DFT results

perovskite potassium trifluorocobaltate(II)
functional: BEEF-vdW
spin magnetic moment of Co: 2.55 μ_B
lab value: ordered moment = 3.33 μB (powder, for Co, neutron diffraction)

full-Heusler TiCo₂Si
functional: OFR2
spin magnetic moment of Co: 1.05 μ_B
spin magnetic moment of Ti: 0.01 μ_B